Compound; Symmetry; Case; Method; Remark; Result; lab value
rock-salt PbSe; -; -2% uniaxial strain along [001]; PET-MAD-S 1.6 (machine-learned potential); -; "total energy per atom referenced to zero strain 4.455 meV/atom; axial stress under uniaxial loading (tensile positive) -2.474 GPa"; -
InNaSe2; I4/mcm; -; GGA-PBEsol; -; atomic volume 24.7 A^3/atom; InNaSe2 (R-3m): volume 23.79 Å³/atom (diffraction)
Sn2CuPd; P-3m1; -; r²SCAN; -; lowest Γ-point phonon frequency excluding acoustic modes (imaginary reported as negative) 116.4 cm-1; -
Al4CuPt; I422; -; r²SCAN; -; atomic volume 15.2 A^3/atom; -
AlIr2Nb; P4/mmm; -; DFT-LDA; -; lowest Γ-point phonon frequency excluding acoustic modes (imaginary reported as negative) 106.8 cm-1; -
MoAlN2; P3m1; -; r²SCAN; -; "density 5.634 g/cm³; average nearest-neighbor distance 1.905 Å; a-axis length 2.993 Å; c-axis lattice parameter 5.733 Å; Mo-site bond length averaged over the 4 nearest neighbours 2.075 Å"; -
ZB InP; -; -; GGA-PBEsol; -; "G_VRH 32.04 GPa; Young's modulus (Voigt–Reuss–Hill average) 82.82 GPa; elastic stiffness coefficient c11 94.31 GPa; elastic stiffness coefficient c12 52.59 GPa; elastic stiffness coefficient c44 42.72 GPa"; shear modulus 34 GPa, Young's modulus 86 GPa, C11 101.1 GPa, C12 56.1 GPa (298 K), C44 45.6 GPa (298 K)
C15 Ni2Lu; -; -; GGA-PBEsol; -; "Poisson's ratio (Hill) 0.318; polycrystalline longitudinal sound velocity 4.430 km/s; transverse wave speed c_T in a polycrystalline solid 2.289 km/s; θ_D^el 315.7 K"; Ni2Lu (F-43m): Debye temperature 278 K (polycrystal, calorimetric, Cp/T against T² below 4 K)
rhombohedral perovskite NbKO3; -; -1.5% biaxial strain in the (0001) plane; GGA-PBEsol; doubtful; orientationally averaged effective hole mass (harmonic average) 1.445 m_0; -
GaBNP; P3m1; -1.5% biaxial strain in the (0001) plane; CHGNet 0.3.0 (machine-learned potential); -; atomic volume 12.1 A^3/atom; -
RuAl; P3m1; -; GGA-PBE; -; atomic volume 14.5 A^3/atom; RuAl (Pm-3m): volume 13.39 Å³/atom (diffraction)
Pd; Fm-3m; at 6 GPa; GGA-PBEsol; -; resistivity ρ at 300 K 7.3 μΩ cm; Pd (Fm-3m) at ambient pressure: resistivity 10.8 μΩ cm (293 K)